{"formula": "hexagonal Pt-Ag compound PtAg5", "sg": "P-6m2", "xc": "GGA-PBEsol", "resistivity–mean free path product in the basal plane [10⁻¹⁶ Ω m²]": 7.636, "product of resistivity and electron mean free path along the c direction [10⁻¹⁶ Ω m²]": 15.32, "Voigt-Reuss-Hill Poisson ratio ν_VRH": 0.351, "longitudinal sound speed in the polycrystalline material [km s⁻¹]": 4.044, "aggregate shear-wave velocity V_S [km s⁻¹]": 1.936, "elastic-constant Debye temperature T_D [K]": 255.9}
{"formula": "Ba2Ca3Ge", "sg": "R-3m", "xc": "PET-MAD-S 1.6 (machine-learned potential)", "volume [Å³/atom]": 40}
{"formula": "monoclinic BiGa2SbS4", "sg": "P2", "xc": "PET-OMat-S (machine-learned potential)", "volume [Å³/atom]": 23}
{"formula": "ScZrIr2", "sg": "Cmmm", "xc": "optB88-vdW", "volume [Å³/atom]": 17}
{"formula": "monoclinic Ca4TeSBr2", "sg": "P2/m", "xc": "PBEsol+D3(BJ)", "N(E) within ~0.4 eV of E_F [states/eV per atom]": 0.497}
{"formula": "tetragonal copper gallium iodide (CuGaI4)", "sg": "I-4", "case": "under an applied pressure of 2 GPa", "xc": "ωB97X", "volume [Å³/atom]": 34, "measured": "CuGaI4 (I-4) at ambient pressure: volume 35.91 Å³/atom (diffraction)"}
{"formula": "monoclinic Hg3ZnMg2Se3Te3", "sg": "Cm", "xc": "WC", "remark": "doubtful: it includes the strain energy of another functional's geometry", "ΔE_f [eV atom⁻¹]": -0.5}
{"formula": "TiNiSi", "sg": "P63mc", "xc": "GGA-PBEsol", "resistivity–mean free path product in the basal plane [10⁻¹⁶ Ω m²]": 41.11, "product of resistivity and electron mean free path along the c direction [10⁻¹⁶ Ω m²]": 46.00, "Voigt-Reuss-Hill Poisson ratio ν_VRH": 0.249, "longitudinal sound speed in the polycrystalline material [km s⁻¹]": 7.451, "aggregate shear-wave velocity V_S [km s⁻¹]": 4.309, "elastic-constant Debye temperature T_D [K]": 604.7}
{"formula": "tetragonal cadmium mercury telluride (CdHgTe2)", "sg": "P-4m2", "case": "under an applied pressure of 8 GPa", "xc": "PET-OMAD-S (machine-learned potential)", "volume [Å³/atom]": 30}
{"formula": "monoclinic AgCu2SbTe4", "sg": "C2/m", "xc": "MS0", "volume [Å³/atom]": 25}
{"formula": "KNa2PO3S", "sg": "Cm", "xc": "M05-2X", "theoretical energy gap [eV]": 8.0}
{"formula": "wurtzite boron phosphide", "case": "+0.8% strain applied along the [0001] axis", "xc": "HSE", "theoretical minimum vertical band gap [eV]": 3.711, "measured": "BP (F-43m): smallest direct gap 4.25 eV (film, photo- and electroreflectance)"}
{"formula": "hexagonal rubidium silver telluride (Rb3AgTe)", "sg": "P63/m", "case": "in the unit cell of Cs3AgTe", "xc": "SOGGA", "remark": "doubtful", "N(E) within ~0.2 eV of E_F [states/eV per atom]": 0.423}
{"formula": "alpha-cadmium diphosphide", "case": "under biaxial strain of -1.2% in the (001) plane", "xc": "GGA-PBEsol", "remark": "without LO-TO splitting", "top zone-centre optical mode [cm-1]": 463, "measured": "unstrained CdP2 (P43212): highest zone-centre phonon 465.7 cm⁻¹ (single crystal, infrared reflectance)"}
{"formula": "kotulskite (palladium monotelluride)", "case": "under biaxial strain of -1.2% in the (10-10) plane", "xc": "r²SCAN", "N(E) within ~0.2 eV of E_F [states/eV per atom]": 0.505, "average v_F [10⁵ m/s]": 5.811, "directionally averaged bare plasma frequency [eV]": 5.699, "⟨ρλ⟩ (orientational average) [10⁻¹⁶ Ω m²]": 11.28, "ΔE vs. the undeformed cell [meV/atom]": 1.910, "mean biaxial stress (tension positive) [GPa]": -1.242}
{"formula": "trigonal nickel indium antimonide (Ni9In2Sb)", "sg": "P-3m1", "xc": "HSEsol", "N(E) within ~0.4 eV of E_F [states/eV per atom]": 0.226, "near-E_F spin polarization [%]": 17.21, "maximum spin magnetic moment on a single atom [Bohr magnetons]": 0.653}
{"formula": "monoclinic nitrogen", "sg": "C2/c", "case": "under an applied pressure of 4 GPa", "xc": "HSE06+D3(BJ)", "remark": "without LO-TO splitting", "top zone-centre optical mode [cm-1]": 2569, "measured": "N2 (Pa-3) at ambient pressure: highest zone-centre phonon 2328 cm⁻¹ (Raman)"}
{"formula": "orthorhombic mercury molybdenum nitride (Hg3MoN4)", "sg": "Pmn21", "xc": "PET-OMat-S (machine-learned potential)", "bulk modulus B_0 [GPa]": 95}
{"formula": "zincblende zinc telluride", "xc": "bond-order (force field)", "volume [Å³/atom]": 27, "measured": "volume 28.22 Å³/atom (diffraction)"}
{"formula": "Ga5PAsSb3", "sg": "Imm2", "case": "on the lattice of Al5PAsSb3", "xc": "LDA", "theoretical energy gap [eV]": 0.0}
{"formula": "rhombohedral Sr-Ni-Cu-Zn compound SrNiCuZn", "sg": "R3m", "xc": "r²SCAN", "wavenumber of the lowest-lying optical phonon at the Brillouin zone centre (negative if imaginary) [cm-1]": 65.01}
{"formula": "orthorhombic scandium indium nitride (ScInN2)", "sg": "Pmmn", "case": "-1% strain applied along the [001] axis", "xc": "GGA-PBEsol", "theoretical minimum vertical band gap [eV]": 2.013}
{"formula": "rhombohedral Ga4InP2As3", "sg": "R3m", "xc": "HSE", "volume [Å³/atom]": 23}
{"formula": "tetragonal lithium cobalt gallium oxide (LiCo2GaO4)", "sg": "I-42m", "xc": "mBJ", "remark": "not the ground state", "magnetic moment per atom [μ_B/atom]": 0.8}